[rev-vdW-DF2] H2O (space group P4_2nm), +1.2% uniaxial strain along [001]: volume = 6.1 Å3/atom [experimental value: unstrained H2O (R-3): volume = 8.32 Å³/atom (diffraction)]
[PBE] TiRu (space group Pm-3m), at 3 GPa: volume = 14.5 Å3/atom [experimental value: TiRu (Pm-3m) at ambient pressure: volume = 14.42 Å³/atom (diffraction)]
[PBE] AuFeSe2 (space group R3m): volume = 24.0 Å3/atom
[PBE] Mn3Ni3Sn2 (space group Pm), -2.4% uniaxial strain along [100]: volume = 14.1 Å3/atom
[PBE+U] Cs2NaNi3F12 (space group C2/m): volume = 15.7 Å3/atom
[PBEsol] α-Na2MoO4, +2% biaxial strain in the (001) plane: volume = 13.8 Å3/atom [experimental value: unstrained Na2MoO4 (Fd-3m): volume = 13.50 Å³/atom (298 K, diffraction)]
[PBE] TaNb3N4 (space group Pmm2), +1.5% uniaxial strain along [010]: volume = 11.0 Å3/atom
[MACE-MPA-0 (machine-learned potential)] ScBiFe2O6 (space group R3), -4.5% biaxial strain in the (0001) plane: volume = 11.6 Å3/atom